Task: estimate the DFT-LDA result for a 2D slab of 3R-WS2 (1 layer).
Answer: E_vac − E_VBM 5.95 eV
As measured, WS2 (R3m) has an ionisation energy of 5.74 eV (film, 1 layer).

Q: What does r2SCAN+rVV10 give for the neutral fluorine vacancy in perovskite KNiF3 (40-atom cell, from the pure elements) (remark: doubtful)?
A: The E_f is 5.84 eV.

Task: estimate the DFT (PBEsol) result for Se substituting for As (site 4 of 4) in GaAlAs2 (space group P1) (1 in 16) (remark: doubtful).
Answer: substitution energy 0.36 eV

Q: What does r2SCAN+D3(BJ) give for a 2D slab of ThTe2I2 (space group No. 12) (2 layers)?
A: The nearest-neighbor distance averaged over all atoms is 2.993 angstrom, the thickness t measured between outermost atomic centres is 12.26 angstrom and the average interlayer spacing is 7.312 angstrom.

Q: What does DFT (PBEsol) give for the (001) face of ZrNi4As2 (space group No. 136) (3.7 Å film)?
A: The surface energy per unit area is 1.74 J/m^2.

Task: estimate the PBE+D3(BJ) result for a bromine-on-tellurium substitution in TaNbS2Te2 (space group No. 187) (25% Br) (remark: doubtful).
Answer: DOS within ~0.4 eV of E_F 0.648 states/eV per atom

Q: What does PBE+D3(BJ) give for W3S4Se2 (space group No. 8)?
A: The unit-cell parameter a is 12.45 angstrom, the lattice parameter b is 3.199 angstrom, the unit-cell parameter c is 9.625 angstrom and the lattice parameter β (conventional cell) is 121.4 °.

Task: estimate the PBEsol+D3(BJ) result for P substituting for Se (site 1 of 2) in Ga4TeSe2S (space group P3m1) (1 in 8) (remark: doubtful).
Answer: net magnetic moment of the simulation cell (spin only) 0.331 Bohr magnetons and maximum spin magnetic moment on a single atom 0.028 Bohr magnetons

Task: estimate the DFT (PBEsol) result for the (100) surface of Hf4AgCu (space group C2/m) (11.3 Å film).
Answer: nearest-neighbor distance averaged over all atoms 2.821 angstrom, z_max − z_min of the slab's atomic positions 9.206 angstrom and closest atom–atom distance 2.756 angstrom

Q: What does PBE+D3(BJ) give for a 2D slab of 3R-MoSe2 (2 layers)?
A: The nearest-neighbor distance averaged over all atoms is 2.527 angstrom, the thickness t measured between outermost atomic centres is 9.704 angstrom and the average interlayer spacing is 6.355 angstrom.

Task: estimate the DFT (PBE) result for a (001) film of Ta3Ge2Si4 (about 13 Å thick ({0001} on the underlying hexagonal axes), with Pt for the outermost Si).
Answer: work function φ 4.83 eV

Task: estimate the r2SCAN meta-GGA result for the (010) face of NiAsP (space group No. 29) (5.6 Å film).
Answer: E_vac − E_VBM 4.83 eV

Task: estimate the PBE+D3(BJ) result for InGa3Se4 (space group No. 8).
Answer: hole effective mass m_h* harmonically averaged over directions 0.168 m_0

Task: estimate the PW91 result for the (10-10) face of ZnO (11.2 Å film).
Answer: E_vac − E_VBM 5.95 eV
In experiments on the (10-10) surface of ZnO (P63mc), the ionisation energy is 8 eV ((10-10) face).

Q: What does PET-MAD-S 1.6 (machine-learned potential) give for an aluminum-on-molybdenum substitution in WMoO2S2 (space group No. 187) (under -1% of biaxial strain in the (0001) plane (on the ordered crystal's own axes), 1 in 4) (remark: doubtful: it includes the strain energy of another functional's geometry)?
A: The substitution energy is 0.80 eV.

Q: What does PET-OMat-S+D3(BJ) (machine-learned potential) give for In2Te5 (space group Cmc21)?
A: The heat of formation is -0.20 eV per atom.
In experiments on In2Te5 (phase not stated), the formation enthalpy is -45.8 kcal/mol (298 K).

Task: estimate the PET-OMAD-S (machine-learned potential) result for the (100) surface of HfO2 (space group Pca21) (10.4 Å film).
Answer: surface energy per unit area 1.48 J/m^2

Task: estimate the DFT (PBEsol) result for the neutral nitrogen vacancy (next to 2 In, 3 Sc and 1 Y) in YSc2InN4 (space group No. 119) (under -0.75% of biaxial strain in the (001) plane, 40-atom cell).
Answer: mean radial displacement of the defect's first coordination shell (positive outward) 0.043 angstrom and largest displacement of a host atom 0.144 angstrom

Q: What does DFT (PBE) give for SnSi5C6 (space group No. 6)?
A: The electron effective mass is 0.29 m_0.

Task: estimate the r2SCAN meta-GGA result for Na2LiS3 (space group No. 38) (remark: doubtful: it includes the strain energy of another functional's geometry).
Answer: formation energy referenced to the P-62m phases of NaS and LiS 33.60 meV atom⁻¹

Q: What does DFT (PBEsol) give for the (110) face of TiCo (space group No. 221) (8.3 Å film)?
A: The work function φ is 4.16 eV.

Task: estimate the revPBE result for the (11-20) face of WC-type MoP (9.6 Å film) (remark: doubtful: it includes the strain energy of another functional's geometry).
Answer: surface energy per unit area 2.30 J/m^2

Task: estimate the rVV10 result for monoclinic MoTe2.
Answer: DOS within ~0.4 eV of E_F 0.392 states/eV per atom

Q: What does r2SCAN+rVV10 give for IrTe2 (space group No. 164)?
A: The DOS within ~0.4 eV of E_F is 0.502 states/eV per atom.